Calculations on Cd6S2Se3Te [P31m, no. 157] (+1.2% uniaxial strain along [0001]) with DFT (PBEsol) yield a V/N of 28.0 Å3/atom.
Calculations on MgSb2O6 [Cmmm, no. 65] with DFT (PBE) (remark: doubtful: the gap is so narrow that the bands may be inverted) yield an electron effective mass of 0.20 m_e.
Calculations on PdNi3Si4 [Pm, no. 6] (+3.6% uniaxial strain along [001]) with DFT (PBEsol) yield a V/N of 12.7 Å3/atom.
With DFT (PBE), we obtain for In3AlAs4 [R3m] (+1.5% biaxial strain in the (0001) plane) an εzz (z normal to the (0001) plane) of -0.788 %.
Calculations on SeI [Aea2, no. 41] with r²SCAN+D3(BJ) yield a V/N of 34.8 Å3/atom.
Calculations on NiAlCo [P3m1, no. 156] with SevenNet-0 (machine-learned potential) yield an elastic stiffness coefficient c44 of 75.90 GPa, a highest phonon frequency at q = 0 for the cell used in the calculation of 389.9 cm⁻¹, a Poisson's ratio (Hill) of 0.340, a longitudinal acoustic velocity (polycrystalline average) of 5.926 km s⁻¹, a shear sound speed (polycrystalline) of 2.915 km s⁻¹ and a Debye temperature from elastic constants of 428.3 K.
Calculations on Pt4GeSi3 [Pmc2_1, no. 26] (-1% uniaxial strain along [010]) with PET-OMAD-S (machine-learned potential) yield a V/N of 15.1 Å3/atom.
With CHGNet 0.3.0 (machine-learned potential), we obtain for InSb [Pmmn, no. 59] (remark: doubtful: the cell is unstable against strain in DFT) a shear modulus (VRH average) of 4.21 GPa, a VRH Young's modulus of 12.10 GPa, a Poisson's ratio (Hill) of 0.438, a longitudinal acoustic velocity (polycrystalline average) of 2.387 km s⁻¹, a shear sound speed (polycrystalline) of 0.794 km s⁻¹ and a Debye temperature from elastic constants of 87.11 K. In experiments on InSb (F-43m), the shear modulus is 22.1 GPa (isotropic average of measured elastic constants), the Poisson's ratio is 0.298 (isotropic average of measured elastic constants), the longitudinal speed of sound is 3.4 km/s and the transverse speed of sound is 1.91 km/s (293 K). In experiments on InSb (zincblende, F-43m), the Young's modulus is 61.9 GPa (isotropic polycrystal average) and the Debye temperature is 200 K (from elastic constants).
With WC, we obtain for BaSrZr2O6 [Fm-3m, no. 225] an electron effective mass of 0.47 m_e.
Calculations on Al2O2Se [I4/mmm, no. 139] with DFT-LDA (remark: without LO-TO splitting) yield a highest phonon wavenumber at q = 0 (without LO–TO splitting) of 737 cm⁻¹.
With DFT (PBEsol), we obtain for β-Ag2Te [P21/c] (+0.8% biaxial strain in the (010) plane) a V/N of 21.9 Å3/atom. Experimentally, unstrained Ag2Te (P21/c) has a volume of 22.56 Å³/atom (297 K, diffraction).
Calculations on RuCo3 [Cmmm] with DFT (PBE) yield a net magnetic moment μ of 1.18 μ_B/atom.
Calculations on MgZnSSe [Pmm2] (-1% uniaxial strain along [001]) with DFT (PBE) yield a calculated band gap of 1.99 eV.
With DFT (r2SCAN), we obtain for Cs3Ag3Bi2 [P-6m2, no. 187] a mass density of 5.678 g/cm³, a mean distance to the closest neighbouring atom of 3.286 Å, an a of 5.814 Å, a lattice constant c of 11.39 Å and an average distance from the Cs site to its first coordination shell of 3.818 Å.
With DFT (PBEsol), we obtain for Al5P2As3 [Cm, no. 8] (on the lattice of Ga5P2As3) a mean distance to the closest neighbouring atom of 2.393 Å and a mean Al-site bond distance (CN = 4) of 2.412 Å.
Calculations on Sn3C2Ge [Cmc21] with DFT (PBE) yield a V/N of 20.2 Å3/atom.
With HSE06@PBE, we obtain for Ag2HfMoO6 [R-3] a calculated band gap of 2.74 eV.
With PBE+D3(BJ), we obtain for W3NbS7Se [P3m1, no. 156] (+2% biaxial strain in the (0001) plane) a V/N of 18.6 Å3/atom.
Calculations on Fe2Co2N [P4/mmm, no. 123] (at 2.5 GPa) with optB88-vdW yield a net magnetic moment μ of 1.49 μ_B/atom.
With DFT (r2SCAN), we obtain for Ta2WMoSi8 [Cmm2, no. 35] an electronic density of states near the Fermi level (within about 0.4 eV) of 0.230 states/eV per atom.
With DFT (PBEsol), we obtain for B4PAsSb2 [P3m1, no. 156] a mass density of 5.357 g/cm³, a mean distance to the closest neighbouring atom of 2.097 Å, an a of 3.486 Å, a lattice constant c of 11.56 Å and a mean B-site bond distance (CN = 4) of 2.148 Å.
With CHGNet 0.3.0 (machine-learned potential), we obtain for TiBiLa2O6 [R3, no. 146] a bulk modulus K of 78 GPa.
With DFT (PBEsol), we obtain for Cu3Au-type LiAu3 (remark: doubtful) a V/N of 15.8 Å3/atom. In the lab, it shows a volume of 15.68 Å³/atom (diffraction).
Calculations on ScCuS2 [P3m1, no. 156] (at 3 GPa) with GW (G0W0 from LDA) yield a calculated band gap of 1.84 eV. When ScCuS2 (P3m1) at ambient pressure is measured, the band gap is 1.8 eV (optical absorption).